Simulation summary

Compound; Space group; Case; Functional; E_vac − EF [eV]; experimental value
MgPd2Ga; Fm-3m; (110) surface; r2SCAN; 4.4; -
Ag2BaGe2; I4/mmm; (101) facet; r2SCAN; 2.4; -
Pd2SrP2; I4/mmm; (112) facet; PBE; 3.6; -
SnScCa; I4/mmm; (001) facet; PBE; 2.9; -
Au2Th2SrSi4; P-6m2; (0001) facet; PBE; 1.9; -
Ga4As; P-3m1; (10-12) facet; r2SCAN; 4.7; -
Sn4Pb5Te10; R-3m; (0001) facet; r2SCAN; 5.2; -
LaIrSi2; Cmcm; (001) surface; r2SCAN; 3.8; -
A15 Mo3Si; Pm-3n; (110) surface; r2SCAN; 4.6; -
Nd3Cu4Ge4; Immm; (011) surface; r2SCAN; 3.5; -
Ag2LaSi2; I4/mmm; (101) facet; PBE; 2.6; -
La2Sb; I4/mmm; (112) surface; r²SCAN+rVV10; 3.1; -
IrRbGe; P4/nmm; (001) facet; PBE; 1.8; -
BaAgBi; P4/nmm; (001) surface; r²SCAN+rVV10; 2.2; -
Os2BaP2; I4/mmm; (001) facet; PBE; 1.4; -
hcp Sc; P63/mmc; (10-10) surface; PBE; 3.5; Sc (P63/mmc): work function = 3.5 eV